Within PET-MAD-S 1.6 (machine-learned potential), Au<sub>4</sub>CuAgSn<sub>6</sub> [P3m1, no. 156] (+1% uniaxial strain along [0001]) is found to have a mean atomic volume of 22.4 Å^3/atom. KCsClI [P4/mmm, no. 123] was studied in PBEsol, where its mean atomic volume equals 45.3 Å^3/atom. In5Al3P7As [Cm] was studied in PBE0@PBE, where its calculated lowest direct band-gap energy E<sub>dir</sub> equals 2.637 eV. GaAl<sub>2</sub>As<sub>3</sub> [Cmcm, no. 63] (at 6 GPa) was studied in PBE, where its maximum distance from Ga to its first-shell neighbors equals 2.469 Å and its relative change in volume ΔV/V<sub>0</sub> equals -8.308 %. A sheet of TaRhS4 was studied in LDA, where its E<sub>vac</sub> − E<sub>VBM</sub> equals 5.98 eV. Within PBEsol, Ti4WC5 [R-3m] is found to have a formation enthalpy of -0.76 eV/atom. CsNa2Fe2F7 [I4/mmm] was studied in PBE+U, where its formation enthalpy equals -2.75 eV/atom. Li<sub>3</sub>Te<sub>4</sub>TaO<sub>12</sub> [P1, no. 1] was studied in PBE, where its reciprocal of the direction-averaged inverse hole effective mass equals 2.622 m_e. GeSi<sub>5</sub>N<sub>8</sub> [I-4, no. 82] was studied in r2SCAN+D3(BJ)-ATM, where its average high-frequency dielectric constant equals 4.516, its long-wavelength index of refraction (isotropic average) equals 2.125 and its optical birefringence (extraordinary minus ordinary) equals 0.002. BiSbS<sub>2</sub> [P3m1, no. 156] was studied in PET-OMat-S+D3(BJ) (machine-learned potential), where its elastic stiffness coefficient c<sub>44</sub> equals 20.07 GPa. Within r2SCAN, Nb5N6 [P63/mcm] (+1% biaxial strain in the (11-20) plane) is found to have a total energy per atom referenced to zero strain of 3.755 meV per atom and a mean in-plane normal stress in the tension-positive convention of 5.591 GPa. RhAl3 [Pm-3m] (+2% uniaxial strain along [111]) was studied in PBE, where its DOS near E<sub>F</sub> (about ±0.2 eV) equals 0.324 states/eV per atom, its average v<sub>F</sub> equals 6.145 10⁵ m/s, its total energy per atom referenced to zero strain equals 1.841 meV per atom and its σ<sub>uniaxial</sub> (tensile > 0) equals 1.914 GPa. Within SevenNet-l3i5 (machine-learned potential), HfZrTaN<sub>3</sub> [P3m1, no. 156] is found to have a mean atomic volume of 11.5 Å^3/atom. Within GFN1-xTB (tight binding), Mo<sub>2</sub>S<sub>3</sub>Se [P-3m1, no. 164] (remark: doubtful: it relaxed to a cell whose proportions differ from the given one's by over 8%) is found to have an average electron effective mass of 0.89 m_e. GeSi<sub>3</sub> [Pmn2<sub>1</sub>, no. 31] (+3% biaxial strain in the (010) plane) was studied in PBE, where its lowest optical phonon frequency at Γ (imaginary shown as negative) equals 100.5 cm^-1. Hg5SeTe4 [Imm2] was studied in PET-OMat-S (machine-learned potential), where its bulk modulus B<sub>0</sub> equals 32 GPa. BiRu<sub>2</sub>AsO<sub>6</sub> [R3, no. 146] was studied in MACE-MPA-0 (machine-learned potential) (remark: doubtful: it relaxed to a cell whose proportions differ from the given one's by over 8%), where its modulus of rigidity (Hill average) equals 27.34 GPa, its Young's modulus E in the Hill approximation equals 74.47 GPa, its elastic stiffness coefficient c<sub>11</sub> equals 145.0 GPa, its elastic stiffness coefficient c<sub>12</sub> equals 103.0 GPa, its elastic stiffness coefficient c<sub>13</sub> equals 64.21 GPa and its elastic stiffness coefficient c<sub>33</sub> equals 96.32 GPa. A freestanding sheet of NaSbSeTe was studied in HSEsol, where its E<sub>vac</sub> − E<sub>VBM</sub> equals 4.84 eV. Experiment gives ZnSe (P63mc) a volume of 22.39 Å³/atom (diffraction). wurtzite zinc(II) selenide (started as wurtzite) was studied in PBE, where its mean atomic volume equals 23.5 Å^3/atom. Within LDA, cubic lead titanium oxide (started as Pm-3m) is found to have a calculated energy gap of 1.55 eV. Within RPBE, Hf<sub>6</sub>TaSi<sub>7</sub> [C2/m, no. 12] (remark: doubtful: it includes the strain energy of another functional's geometry) is found to have a formation enthalpy of -0.47 eV/atom. B2 cobalt aluminide [Pm-3m, no. 221] was studied in PBE+SOC, where its mean atomic volume equals 11.6 Å^3/atom. In experiments on SiC (P63mc), the volume is 10.36 Å³/atom (6-layer polytype, diffraction). 6H-silicon carbide [P6<sub>3</sub>mc, no. 186] (started as P63mc (form 2)) was studied in GFN1-xTB (tight binding), where its mean atomic volume equals 11.3 Å^3/atom. Within PBE, Hf2ZrTiO8 [Pmm2] (remark: doubtful: it includes the strain energy of another functional's geometry) is found to have a formation enthalpy of -3.31 eV/atom.